DFT results

| Crystal | Space group | System | Functional | Remark | Result | experiment |
|---|---|---|---|---|---|---|
| LuGa3 | Pm-3m, cubic | (111) slab, 4.8 Å film | DFT-LDA | doubtful | density of states within about 0.2 eV of the Fermi energy 0.601 states/eV per atom | - |
| Hf2VC3 | C2/m, monoclinic | (100) slab, 13.5 Å film | GGA-PBE | doubtful: the k-mesh, or the interpolation on it, may be too coarse | density of states within about 0.2 eV of the Fermi energy 0.277 states/eV per atom | - |
| Co | Fm-3m | (111) surface, 4.0 Å film | GGA-PBEsol | - | density of states within about 0.2 eV of the Fermi energy 0.773 states/eV per atom; spin polarisation near the Fermi level -58.21 %; maximum atom-resolved spin moment 1.662 Bohr magnetons | - |
| PdTiMoS6 | Cm, monoclinic | isolated sheet, 1 layer | PBE+D3(BJ) | - | density of states within about 0.2 eV of the Fermi energy 0.229 states/eV per atom | - |
| CdO | Fm-3m, cubic | - | DFT-LDA | - | density of states within about 0.2 eV of the Fermi energy 0.041 states/eV per atom | - |
| Mn2IrPt | C2/m, monoclinic | (001) slab, 4.3 Å film | GGA-PBEsol | not the ground state | density of states within about 0.2 eV of the Fermi energy 1.228 states/eV per atom; spin polarisation near the Fermi level 30.35 %; maximum atom-resolved spin moment 3.403 Bohr magnetons | - |
| B2 HfRu | - | (110) slab, 11.3 Å film | GGA-PBEsol | - | density of states within about 0.2 eV of the Fermi energy 0.590 states/eV per atom | - |
| TiTa2Nb2N5 | C2/m, monoclinic | (100) slab, 6.9 Å film | GGA-PBE | - | density of states within about 0.2 eV of the Fermi energy 0.431 states/eV per atom | - |
| Ti3NbCN3 | R3m, rhombohedral | (11-20) slab, 7.6 Å film | GGA-PBEsol | - | density of states within about 0.2 eV of the Fermi energy 0.498 states/eV per atom | - |
| B2 ScAg | - | (110) slab, 7.2 Å film | GGA-PBEsol | - | density of states within about 0.2 eV of the Fermi energy 1.179 states/eV per atom | - |
| PdAu | - | (001)-oriented film, about 12 Å thick ({111} on the underlying cubic axes), with Ag for the outermost Pd | WC | - | density of states within about 0.2 eV of the Fermi energy 0.390 states/eV per atom | - |
| HfPtSi2 | Pmn2_1, orthorhombic | (010) slab, 5.7 Å film | GGA-PBEsol | - | density of states within about 0.2 eV of the Fermi energy 0.499 states/eV per atom | - |
| TaNbC2 | P-6m2 | (11-20) surface, 4.5 Å film | r²SCAN | - | density of states within about 0.2 eV of the Fermi energy 0.542 states/eV per atom | - |
| Mn3Ge | Pm-3m, cubic | - | GGA-PBE | - | density of states within about 0.2 eV of the Fermi energy 1.106 states/eV per atom; spin polarisation near the Fermi level 54.16 %; maximum atom-resolved spin moment 1.778 Bohr magnetons | ordered moment 0.87 μB (powder, for Mn, saturation magnetisation per Mn) |
| La2CuSi | P4/mmm, tetragonal | - | DFT-LDA | - | density of states within about 0.2 eV of the Fermi energy 0.767 states/eV per atom | - |
| PdAu3 | I4/mmm, tetragonal | - | r²SCAN | - | density of states within about 0.2 eV of the Fermi energy 0.298 states/eV per atom; average electron speed at the Fermi level 9.951 10⁵ m/s | - |